Relaxed structures from a DFT study of vanadium (V, which isn't a vacancy) on Pb's site in Pb2ZrTiO6 (R3m)

They can include metastable forms and reference structures, such as a clean host or a free molecule. Learned potentials proposed many of the starting structures, and made any amorphous part.

A periodic cell (36 O, 12 Pb, 6 Ti and 6 Zr atoms), relaxed in HSE06 with forces of up to 0.15 eV/Å left:
60
Lattice="5.7339 -6.621 -4.7477 -2.867 8.2762 -4.7477 5.7339 6.621 4.7477" pbc="T T T"
O 4.176 2.461 -7.618
Ti 2.906 1.667 -6.225
O 5.798 -1.648 -5.32
O 4.269 0.837 -5.294
O 2.831 3.32 -5.317
O 1.376 5.798 -5.292
O 4.261 5.809 -5.334
O 7.101 5.794 -5.269
Pb 0.106 3.307 -4.757
Pb 5.832 3.331 -4.743
Pb -2.844 8.249 -4.737
Zr 5.666 -0.005 -3.872
Zr 2.931 4.96 -3.857
Zr 8.654 4.95 -3.857
O 7.227 -0.842 -2.898
O 5.817 1.747 -2.862
O 1.375 4.133 -2.892
O 4.42 4.09 -2.852
O 7.118 4.091 -2.884
O 2.82 6.73 -2.872
O 8.561 6.714 -2.866
O 7.198 9.027 -2.864
O 1.493 9.07 -2.86
O 4.183 9.094 -2.88
O 4.209 -0.911 -2.849
Pb 5.842 -3.289 -2.422
Pb 2.683 1.588 -2.434
Pb 8.382 1.615 -2.441
Pb 0.139 6.53 -2.435
Pb 5.883 6.666 -2.421
Ti 2.889 -1.668 -1.477
Ti 8.647 -1.656 -1.479
Ti -0.061 3.284 -1.483
Ti 5.678 3.318 -1.469
Ti 2.879 8.262 -1.479
O 2.824 0.007 -0.562
O 8.543 0.003 -0.57
O 1.438 2.504 -0.581
O 7.159 2.492 -0.576
O 5.793 4.975 -0.551
O 1.442 7.469 -0.568
O 4.286 7.471 -0.561
O 7.165 7.478 -0.564
O 2.841 9.941 -0.575
O 4.263 12.45 -0.572
O 4.326 2.509 -0.524
O 10.063 2.506 -0.522
Pb 5.751 0.008 0.003
Pb 2.743 4.933 -0.007
Pb 8.484 4.973 -0.007
Zr 2.869 1.645 0.885
Zr 8.611 1.659 0.871
Zr 5.658 6.612 0.88
O 2.764 3.411 1.877
O 8.476 3.415 1.882
O 4.197 5.73 1.914
O 7.248 5.83 1.853
O 5.816 8.388 1.884
O 4.419 10.725 1.902
Pb 5.84 3.23 2.315

A periodic cell (36 O, 12 Pb, 6 Ti and 6 Zr atoms), relaxed in DD-RSH-CAM with forces of up to 0.14 eV/Å left:
60
Lattice="5.7339 -6.621 -4.7477 -2.867 8.2762 -4.7477 5.7339 6.621 4.7477" pbc="T T T"
Pb 2.872 1.64 -9.482
O 4.162 2.472 -7.622
Ti 2.914 1.645 -6.245
O 5.816 -1.652 -5.328
O 4.273 0.837 -5.312
O 2.814 3.312 -5.329
O 1.38 5.807 -5.301
O 4.276 5.796 -5.343
O 7.111 5.796 -5.294
Pb 0.166 3.276 -4.765
Pb 5.845 3.327 -4.731
Pb 2.873 8.28 -4.72
Zr 5.657 -0.011 -3.876
Zr 8.675 4.944 -3.852
Zr 2.942 4.96 -3.864
O 4.196 -0.901 -2.86
O 7.234 -0.816 -2.902
O 5.824 1.746 -2.883
O 1.385 4.13 -2.9
O 4.425 4.082 -2.863
O 7.122 4.096 -2.901
O 2.827 6.723 -2.875
O 8.562 6.725 -2.874
O 7.2 9.022 -2.88
O 1.489 9.059 -2.877
O 4.184 9.09 -2.89
Pb 5.841 -3.331 -2.403
Pb 2.685 1.602 -2.412
Pb 8.358 1.565 -2.446
Pb 0.154 6.523 -2.425
Pb 5.892 6.643 -2.417
Pb 2.988 11.519 -2.406
Ti 2.894 -1.664 -1.481
Ti 8.645 -1.668 -1.486
Ti -0.063 3.287 -1.493
Ti 5.677 3.316 -1.477
Ti 2.888 8.257 -1.481
O 2.82 0 -0.578
O 8.557 -0.01 -0.579
O 1.437 2.492 -0.598
O 7.158 2.481 -0.594
O 5.799 4.964 -0.572
O 1.457 7.463 -0.577
O 4.292 7.465 -0.572
O 7.167 7.477 -0.588
O 2.849 9.938 -0.575
O 4.274 12.441 -0.586
O 4.326 2.498 -0.542
O 10.078 2.501 -0.526
Pb 2.732 4.931 0.002
Pb 8.485 4.959 0.016
Zr 2.869 1.642 0.883
Zr 8.611 1.652 0.863
Zr 5.658 6.604 0.885
O 7.236 5.8 1.847
O 2.752 3.413 1.863
O 8.489 3.411 1.872
O 4.195 5.724 1.904
O 5.819 8.383 1.865
O 4.435 10.739 1.91

A periodic cell (36 O, 11 Pb, 6 Ti, 1 V and 6 Zr atoms, charge -3, net moment 2 μB), relaxed in HSE06 with forces of up to 0.12 eV/Å left:
60
Lattice="5.7339 -6.621 -4.7477 -2.867 8.2762 -4.7477 5.7339 6.621 4.7477" pbc="T T T"
O 4.131 2.641 -7.651
Ti 2.923 1.642 -6.351
O 4.332 0.798 -5.359
O 4.239 5.827 -5.364
O 5.849 -1.69 -5.26
O 2.778 3.407 -5.286
O 6.996 5.688 -5.257
O 1.37 5.833 -5.205
Pb 0.328 3.209 -4.883
Pb 5.829 3.349 -4.769
V -1.736 7.616 -4.205
Zr 5.636 0.005 -3.932
Zr 8.68 4.901 -3.884
Zr 2.943 4.979 -3.891
O 4.205 -0.861 -2.904
O 7.258 -0.754 -2.924
O 5.812 1.737 -2.883
O 7.111 4.033 -2.914
O 1.405 4.123 -2.888
O 4.441 4.093 -2.88
O 8.404 6.653 -2.883
O 2.877 6.759 -2.867
O 1.456 9.048 -2.882
O 4.154 9.137 -2.923
O 7.074 9.051 -2.697
Pb 8.296 1.514 -2.513
Pb 0.234 6.459 -2.501
Pb 6.004 6.708 -2.457
Pb 5.875 -3.378 -2.435
Pb 2.642 1.586 -2.446
Ti 2.898 -1.681 -1.542
Ti 8.688 -1.671 -1.5
Ti -0.056 3.268 -1.49
Ti 5.691 3.333 -1.491
Ti 2.902 8.254 -1.481
O 8.484 -0.012 -0.558
O 2.702 0.139 -0.594
O 7.157 2.469 -0.616
O 1.507 2.635 -0.609
O 5.811 4.952 -0.552
O 2.844 9.944 -0.599
O 4.103 12.474 -0.592
O 4.347 2.523 -0.539
O 10.079 2.527 -0.497
O 1.498 7.503 -0.534
O 4.275 7.49 -0.523
O 7.071 7.474 -0.49
Pb 2.652 4.917 -0.058
Pb 5.788 0.008 0.001
Pb 8.504 4.97 -0.015
Zr 8.692 1.611 0.812
Zr 2.874 1.668 0.84
Zr 5.656 6.611 0.886
O 8.436 3.373 1.823
O 2.717 3.469 1.847
O 7.239 5.784 1.817
O 5.837 8.377 1.914
O 4.213 5.719 1.955
O 4.436 10.79 1.962
Pb 5.937 3.218 2.272

A periodic cell (36 O, 11 Pb, 6 Ti, 1 V and 6 Zr atoms, charge +2, net moment 1 μB), relaxed in HSE06 with forces of up to 0.15 eV/Å left:
60
Lattice="5.7339 -6.621 -4.7477 -2.867 8.2762 -4.7477 5.7339 6.621 4.7477" pbc="T T T"
Ti 2.689 1.555 -6.076
O 5.739 -1.532 -5.361
O 4.292 1.001 -5.377
O 2.925 3.357 -5.422
O 1.652 5.912 -5.414
Pb 5.871 3.02 -5.196
O 4.348 -3.877 -5.14
O -1.204 5.726 -5.111
O 7.368 6.224 -5.113
Pb 3.115 -1.783 -4.972
O 4.488 5.97 -4.99
O -2.088 8.717 -4.385
V 7.924 7.948 -4.235
Zr 2.873 4.871 -3.985
Zr 5.926 -0.059 -3.883
Zr 8.558 4.911 -3.935
O 4.218 -0.787 -3.068
O 1.249 4.195 -2.973
O 3.031 -3.232 -2.776
O 5.583 1.743 -2.766
O 6.965 4.193 -2.809
O 2.74 6.722 -2.802
O 8.436 6.793 -2.785
O 7.237 9.037 -2.808
O 4.062 9.173 -2.8
Pb 3.102 1.31 -2.738
O 1.127 9.179 -2.723
Pb 5.471 -3.386 -2.604
O 4.23 4.214 -2.616
Pb 5.572 6.235 -2.571
Pb 0.047 6.377 -2.579
O 7.178 -0.803 -2.527
Pb 8.892 1.42 -2.458
Ti 8.608 -1.778 -1.567
Ti 5.831 3.217 -1.586
Ti 2.738 -1.752 -1.522
Ti 0.019 3.254 -1.489
Ti 2.917 8.151 -1.51
O 3.208 -0.01 -0.688
O 2.716 10.009 -0.551
O 7.149 2.518 -0.49
O 1.521 2.805 -0.541
Pb 3.073 4.71 -0.455
O 5.659 4.974 -0.48
O 4.238 7.515 -0.491
O 9.062 0.177 -0.394
O 4.272 2.584 -0.363
O 1.422 7.605 -0.45
Pb 5.697 -0.322 -0.29
O 7.205 7.533 -0.243
Pb 5.613 9.85 0.018
Zr 2.779 1.51 0.535
Zr 8.452 1.659 0.906
Zr 5.745 6.452 0.964
O 4.122 5.817 1.915
Pb 5.433 2.935 2.032
O 7.243 5.716 2.044
O 5.568 8.385 1.976
O 4.302 10.797 1.961
O 2.872 3.35 2.165

A periodic cell (36 O, 11 Pb, 6 Ti, 1 V and 6 Zr atoms, charge -3, net moment 2 μB), relaxed in DD-RSH-CAM with forces of up to 0.18 eV/Å left:
60
Lattice="5.7339 -6.621 -4.7477 -2.867 8.2762 -4.7477 5.7339 6.621 4.7477" pbc="T T T"
O 4.147 2.539 -7.587
Ti 2.877 1.721 -6.261
O 1.478 5.76 -5.368
O 4.256 5.796 -5.371
O 4.222 0.895 -5.297
O 7.045 5.72 -5.327
O 2.774 3.281 -5.247
O 5.579 -2.039 -5.004
Pb 0.196 3.266 -4.736
Pb 5.819 3.341 -4.744
V -1.581 7.563 -4.155
Zr 5.666 0.027 -4.041
Zr 2.936 5.007 -3.914
Zr 8.704 4.929 -3.848
O 4.211 -0.831 -2.961
O 7.201 -0.784 -2.983
O 7.121 4.065 -2.956
O 4.172 9.088 -2.956
O 5.761 1.755 -2.896
O 4.404 4.113 -2.888
O 1.35 4.238 -2.882
O 8.507 6.704 -2.863
O 2.747 6.76 -2.855
O 1.507 9.172 -2.82
O 7.102 9.018 -2.718
Pb 5.79 -3.177 -2.494
Pb 8.276 1.495 -2.536
Pb 2.668 1.55 -2.427
Pb 0.32 6.439 -2.36
Pb 5.989 6.699 -2.445
Ti 2.939 -1.677 -1.575
Ti 8.67 -1.681 -1.514
Ti 5.668 3.301 -1.495
Ti 2.939 8.375 -1.453
Ti -0.133 3.18 -1.421
O 8.413 -0.07 -0.577
O 2.76 0.133 -0.571
O 10.024 2.264 -0.607
O 7.1 2.454 -0.635
O 1.5 2.562 -0.636
O 5.793 4.969 -0.603
O 7.17 7.438 -0.58
O 4.355 7.524 -0.593
O 3.056 10.064 -0.641
O 4.146 12.508 -0.58
O 4.321 2.534 -0.533
O 1.62 7.872 -0.32
Pb 2.577 4.86 -0.142
Pb 5.777 0.053 0.019
Pb 8.547 4.956 0.006
Zr 8.694 1.56 0.813
Zr 5.634 6.572 0.848
Zr 2.876 1.678 0.889
O 8.502 3.356 1.767
O 2.692 3.476 1.812
O 7.237 5.775 1.799
O 5.89 8.357 1.816
O 4.19 5.755 1.919
O 4.4 10.684 1.973
Pb 5.927 3.31 2.312

A periodic cell (36 O, 11 Pb, 6 Ti, 1 V and 6 Zr atoms, charge -3, atomic moments summing to 1.6 μB), relaxed in r2SCAN with forces of up to 0.22 eV/Å left:
60
Lattice="5.7339 -6.621 -4.7477 -2.867 8.2762 -4.7477 5.7339 6.621 4.7477" pbc="T T T"
O 4.101 2.63 -7.641
Ti 2.917 1.639 -6.35
O 4.204 5.837 -5.362
O 4.306 0.808 -5.327
O 2.772 3.38 -5.28
O 5.848 -1.676 -5.23
O 6.992 5.666 -5.233
O 1.338 5.821 -5.209
Pb 0.297 3.195 -4.921
Pb 5.85 3.346 -4.813
V -1.739 7.622 -4.198
Zr 5.649 0.002 -3.921
Zr 8.668 4.926 -3.897
Zr 2.939 4.971 -3.907
O 4.22 -0.882 -2.856
O 7.268 -0.753 -2.901
O 5.807 1.735 -2.854
O 7.113 4.031 -2.895
O 1.396 4.129 -2.871
O 4.431 4.098 -2.873
O 2.869 6.75 -2.86
O 8.403 6.69 -2.872
O 1.452 9.05 -2.854
O 4.142 9.151 -2.909
O 7.07 9.051 -2.67
Pb 5.868 -3.377 -2.489
Pb 8.341 1.521 -2.521
Pb 2.664 1.595 -2.484
Pb 0.245 6.455 -2.496
Pb 5.963 6.7 -2.483
Ti 2.878 -1.673 -1.547
Ti 8.667 -1.672 -1.513
Ti -0.04 3.267 -1.526
Ti 5.707 3.327 -1.515
Ti 2.903 8.273 -1.509
O 2.718 0.093 -0.593
O 7.179 2.481 -0.591
O 1.531 2.622 -0.604
O 5.818 4.969 -0.554
O 2.84 9.958 -0.583
O 4.114 12.503 -0.603
O 8.475 -0.01 -0.539
O 4.356 2.507 -0.517
O 10.072 2.536 -0.47
O 1.485 7.502 -0.513
O 4.295 7.496 -0.528
O 7.104 7.477 -0.49
Pb 2.669 4.898 -0.088
Pb 8.516 4.949 -0.06
Pb 5.819 0.014 -0.044
Zr 8.701 1.627 0.802
Zr 2.875 1.656 0.824
Zr 5.669 6.604 0.874
O 7.266 5.791 1.822
O 8.435 3.383 1.867
O 2.709 3.455 1.858
O 5.818 8.368 1.909
O 4.224 5.722 1.969
O 4.424 10.802 1.962
Pb 5.904 3.22 2.235

A periodic cell (36 O, 11 Pb, 6 Ti, 1 V and 6 Zr atoms, charge +1, net moment 2 μB), relaxed in DD-RSH-CAM with forces of up to 0.12 eV/Å left:
60
Lattice="5.7339 -6.621 -4.7477 -2.867 8.2762 -4.7477 5.7339 6.621 4.7477" pbc="T T T"
O 3.868 2.246 -8.006
Ti 2.824 1.638 -6.223
O 4.275 0.877 -5.397
O 2.838 3.331 -5.413
O 1.515 5.879 -5.363
O 5.767 -1.615 -5.346
O 4.473 5.883 -5.201
O 7.369 6.137 -5.241
Pb 3.032 -1.653 -4.767
Pb 0.03 3.286 -4.731
Pb 5.733 3.254 -4.738
V 7.931 7.924 -4.309
Zr 5.858 0 -3.858
Zr 8.611 4.915 -3.908
Zr 2.873 4.995 -3.911
O 4.302 -0.896 -2.966
O 1.32 4.12 -2.954
O 5.661 1.761 -2.896
O 4.324 4.089 -2.863
O 7.02 4.118 -2.925
O 2.778 6.727 -2.851
O 8.356 6.686 -2.877
O 7.095 8.938 -2.896
O 1.342 9.056 -2.935
O 4.089 9.115 -2.868
O 7.327 -0.832 -2.768
Pb 5.454 -3.254 -2.493
Pb 2.999 1.708 -2.431
Pb 8.887 1.676 -2.401
Pb 5.713 6.461 -2.4
Pb 0.089 6.606 -2.416
Ti 2.76 -1.657 -1.483
Ti 8.585 -1.649 -1.505
Ti 0.038 3.33 -1.472
Ti 5.764 3.275 -1.498
Ti 2.894 8.246 -1.495
O 2.973 0.046 -0.633
O 4.347 2.505 -0.565
O 7.181 2.49 -0.58
O 1.516 2.603 -0.618
O 5.712 4.958 -0.586
O 1.416 7.483 -0.578
O 4.237 7.489 -0.551
O 2.712 9.979 -0.613
O 8.995 0.051 -0.5
O 10.097 2.585 -0.522
O 7.169 7.476 -0.523
O 4.429 12.434 -0.447
Pb 5.446 -0.005 -0.043
Pb 3.01 4.922 -0.013
Zr 2.607 1.563 0.838
Zr 8.456 1.66 0.887
Zr 5.831 6.587 0.92
O 4.257 5.731 1.805
O 8.737 3.375 1.911
O 7.301 5.7 1.914
O 5.683 8.357 1.91
O 4.337 10.67 1.886
O 2.969 3.356 1.975
Pb 5.426 3.145 2.213
